Calculated properties

At the r²SCAN+D3(BJ)-ATM level, CsAcTeSe [R3m] shows a volume of 42 Å^3/atom. At the r²SCAN level, ZnSiN2 [I-42d] shows a volume of 10 Å^3/atom. At the WC level, SrSnO$_{2}$ [Pmmn] shows a calculated VBM–CBM gap of 1.2 eV. At the LDA level, Cu5InAl4 [P4/mmm] (remark: doubtful: it includes the strain energy of another functional's geometry) shows a formation enthalpy of -0.1 eV per atom. At the optB88-vdW level, BaSrBiBr [R-3m] shows a calculated VBM–CBM gap of 1.6 eV. According to rMGGAC, GaAlInB$_{2}$N$_{5}$ [Cm] (remark: doubtful: the run may have ended in a false, metastable or unconverged electronic or spin state) has a calculated lowest direct band-gap energy E$_{dir}$ of 2.631 eV. When unstrained KNbO3 (orthorhombic perovskite, Amm2) is measured, the highest zone-centre phonon is 602 cm⁻¹ (ceramic, 300 K, Raman scattering). According to r²SCAN, tetragonal KNbO$_{3}$ (+1% [001] uniaxial strain) (remark: without LO-TO splitting) has a highest Γ-point phonon frequency of 636 cm-1. According to CHGNet 0.3.0 (machine-learned potential), Cu$_{4}$Zn$_{2}$Si$_{2}$Se$_{5}$S$_{3}$ [P1] (+2.25% [001]/[100] shear strain) has a total energy per atom referenced to zero strain of 0.306 meV atom⁻¹ and a shear stress σ$_{s}$ of 0.204 GPa. According to r²SCAN, LiAuAl$_{2}$S$_{4}$ [I-4] (remark: without LO-TO splitting) has a highest Γ-point phonon frequency of 447 cm-1. According to GGA-PBEsol, ZrTaWMo [Pm] has a formation enthalpy of 0.0 eV per atom. According to GGA-PBEsol, ZrPtPb [F-43m] has a direction-averaged hole mass m$_{h}$ (harmonic mean) of 0.344 mₑ, a Hill shear modulus of 57.90 GPa, an E$_{Hill}$ of 152.0 GPa, an elastic constant C$_{11}$ of 203.4 GPa and an elastic constant C$_{12}$ of 101.6 GPa. At the N12 level, CaMgTl2Br3Cl3 [P1] (remark: doubtful: it includes the strain energy of another functional's geometry) shows an alloy formation enthalpy from the R-3 parent compounds CaMgTl$_{2}$Cl$_{6}$ and CaMgTl$_{2}$Br$_{6}$ of -1.833 meV atom⁻¹. At the GGA-PBEsol level, PbHgS$_{2}$ [P-3m1] (remark: without LO-TO splitting) shows a highest Γ-point phonon frequency of 224 cm-1. According to HSE06, LaScF6 [Fm-3m] (on the lattice of LaGaF6) has a calculated VBM–CBM gap of 9.5 eV. According to r²SCAN, Rb$_{2}$HfClBr$_{5}$ [I4mm] has a unit-cell edge length a of 7.582 angstrom, a cell length c of 10.56 angstrom, a ρ$_{calc}$ of 4.290 g/cm^3 and an average nearest-neighbor distance ⟨d$_{NN}$⟩ of 2.831 angstrom. At the r²SCAN level, In$_{4}$P$_{2}$AsSb [P-42m] shows a volume of 29 Å^3/atom. According to r²SCAN, Ca$_{3}$MoO$_{6}$ [R-3] (remark: without LO-TO splitting) has a highest Γ-point phonon frequency of 778 cm-1. At the GGA-PBEsol level, Sr$_{2}$IrZnC [P4/mmm] (same cell size and shape as Sr$_{2}$IrAuC) shows a calculated VBM–CBM gap of 0.0 eV. At the LDA level, BaSiF$_{6}$ [Fm-3m] shows an average electron effective mass of 0.61 mₑ. According to GGA-PBEsol, MgPtO3 [Cmcm] (remark: doubtful) has an average electron effective mass of 1.18 mₑ. At the GGA-PBEsol level, La2AgAuO6 [Pm] (remark: doubtful) shows an average electron effective mass of 3.01 mₑ. At the r²SCAN level, Cs$_{3}$GaF$_{6}$ [P-1] shows an ε(0) of 8. At the PBEsol+SOC level, NiCuC$_{4}$N$_{4}$ [Cmcm] shows a magnetic moment per atom of 0.1 μ_B/atom. According to HSE06, In3AlP2N2 [Pmm2] (remark: doubtful: it includes the strain energy of another functional's geometry) has a formation enthalpy of -0.2 eV per atom. According to PBEsol+D3, Mg$_{2}$CuAlSe$_{4}$ [I-42m] has a formation enthalpy of -0.9 eV per atom. Experimentally, InP (P63mc) has a band gap of 1.42 eV (nanostructure, 300 K, photoluminescence). At the B3PW91 level, wurtzite InP [P63mc] shows a calculated lowest direct band-gap energy E$_{dir}$ of 1.641 eV. According to GGA-PBEsol, CsClF$_{6}$ [R-3m] (-1% [11-20] uniaxial strain) (remark: without LO-TO splitting) has a highest Γ-point phonon frequency of 605 cm-1. At the MS2 level, ScTeH [P-6m2] shows a volume of 16 Å^3/atom. At the PET-MAD-S 1.6+D3(BJ) (machine-learned potential) level, Hf$_{2}$SnSe$_{6}$ [P-3m1] ((0001) biaxial strain, ε = +1%) (remark: without LO-TO splitting) shows a highest Γ-point phonon frequency of 263 cm-1. According to r²SCAN, Sn$_{3}$Ge$_{3}$C$_{4}$ [R3m] has a formation enthalpy of 0.9 eV per atom. According to HSE06, Pt$_{3}$Sn [P6$_{3}$/mmc] (same cell size and shape as Ni$_{3}$Sn) (remark: doubtful) has an electronic density of states near the Fermi level (within about 0.2 eV) of 0.227 states/eV per atom. At the SevenNet-l3i5 (machine-learned potential) level, SrAu$_{2}$Zn [R-3m] (same cell size and shape as SrRh$_{2}$Zn) (remark: without LO-TO splitting) shows a highest Γ-point phonon frequency of 180 cm-1.